formula; symmetry; case; theory; remark; result; lab value
Ag2SeTe; R-3m; -; PET-OMat-S (machine-learned potential); -; lowest ω_opt(Γ) (< 0 if imaginary) -28.62 cm⁻¹; -
PbTe; Cmcm, no. 63; -; GW (G0W0@PBE); -; calculated band gap 0.84 eV; PbTe (cubic, Fm-3m): band gap = 0.31 eV (298 K)
ordered Ge0.5Si0.5O2; C2, no. 5; under uniaxial strain of +4.5% in the [001] direction; rigid-ion Morse (force field); doubtful; "E(ε) − E(0) 5.714 meV/atom; uniaxial normal stress (compression negative) 2.603 GPa"; -
ZrMoN2; P-6m2; +0.5% biaxial strain in the (0001) plane; DFT (PBEsol); -; lowest ω_opt(Γ) (< 0 if imaginary) 146.4 cm⁻¹; -
Pt8Ge3Si5; Pm; -; DFT (PBE); -; density of states N(E) averaged over approximately EF ± 0.4 eV 0.251 states/eV per atom; -
In2GaAl3N6; Cm, no. 8; -; DFT-LDA; -; electron band mass 0.22 mₑ; -
TiAlP2; P-4m2, no. 115; -; DFT (PBE); -; "ωp ∥ c 2.215 eV; (ρλ)_avg over directions 21.81 10⁻¹⁶ Ω m²; ρ0λ within the basal plane 20.05 10⁻¹⁶ Ω m²; (ρλ)_c 26.44 10⁻¹⁶ Ω m²"; -
zinc-blende CdS; F-43m, no. 216; -; DFT (PBE); -; ΔEf -0.66 eV/atom; formation enthalpy = -147.6 kJ/mol, or -0.7651 eV/atom (powder, 298 K, oxide melt drop solution calorimetry)
SrPbS3; R3m; -; optB88-vdW; -; calculated band gap 0.00 eV; -
ordered Ge0.75Si0.25; Pmn21, no. 31; -; MACE-MPA-0 (machine-learned potential); -; mean atomic volume 22.6 Å3/atom; -
GePbCSn; Pmm2, no. 25; -; SevenNet-0 (machine-learned potential); doubtful: it relaxed to a cell whose proportions differ from the given one's by over 8%; mean atomic volume 24.2 Å3/atom; -
HfTi2VO8; Pmmm; -; revTPSS; -; net magnetic moment μ 0.08 μ_B/atom; -
Ga2Te5; I4/m; -; DFT (PBEsol); -; "C33 65.97 GPa; C44 17.79 GPa; Poisson's ratio (Voigt–Reuss–Hill average) 0.160; polycrystalline P-wave velocity 2.835 km/s; transverse acoustic velocity vT in polycrystalline form 1.803 km/s; Debye temperature from elastic wave velocities 189.6 K"; -
ZrSnO4; Cmmm, no. 65; -; DFT (PBE); -; "ρ 5.877 g/cm^3; mean nearest-neighbor separation 2.102 Å; lattice parameter a 6.878 Å; lattice parameter b 6.943 Å; unit cell dimension c 3.242 Å; avg. NN distance at the Zr site (6 neighbors) 2.111 Å"; -
In3Al3PAs5; P3m1; -; DFT-LDA; -; hole eff. mass (directional harmonic avg.) 0.155 mₑ; -
TiCoAl2; P4/mmm, no. 123; -; EAM (force field); without LO-TO splitting; highest optical phonon frequency at Γ 317 cm⁻¹; -